| crystal | space group | case | lab value | theory | remark | result |
|---|---|---|---|---|---|---|
| Mg2ZrGeO6 | R3 | - | - | PBE | - | volume 10.9 Å³ per atom |
| RbAu3Se2 | P-3m1 | - | - | PBE | - | direction-averaged hole mass m_h (harmonic mean) 0.370 m_e |
| Li2GeO3 | Cmc21 | -0.5% biaxial strain in the (010) plane | - | PBE+D3(BJ) | - | electron effective mass 0.53 m_e |
| Mn2PtNi5 | Cmmm | - | - | PBEsol | - | volume 11.5 Å³ per atom |
| nickel monosilicide (NiSi) | Pmmn | - | - | PBEsol | - | density of states within about 0.2 eV of the Fermi energy 0.275 states/eV per atom; ⟨v_F⟩ 5.860 10⁵ m/s |
| Zn2InAlO5 | P63/mmc | +2% (0001) biaxial strain, out-of-plane dimension fixed | - | HSE06@PBE | - | computed E_g (direct) 3.328 eV |
| Ba2LaNbO6 | C2/m | -0.75% (010) biaxial strain | - | AM05 | - | computed E_g (direct) 3.179 eV |
| ordered Mg2Ge0.5Si0.5O4 | P3m1 | - | - | TPSS | - | direction-averaged hole mass m_h (harmonic mean) 3.688 m_e |
| Li3VTe3S | R3m | - | - | PBEsol | - | E_form -0.69 eV atom⁻¹ |
| cubic hafnium oxide | Fm-3m | - | HfO2 (phase not stated): band gap 5.8 eV (approximate) | HSE06 | - | computed E_gap 5.39 eV |
| rock-salt cesium chloride | Fm-3m | - | CsCl (Pm-3m): highest zone-centre phonon 101 cm⁻¹ (film, far-infrared transmission) | PBE | without LO-TO splitting | highest phonon wavenumber at q = 0 (without LO–TO splitting) 88 cm^-1 |
| simple cubic silicon | - | - | - | PET-OMAD-S (machine-learned potential) | - | highest Γ-point phonon frequency of the simulation cell 277.1 cm^-1 |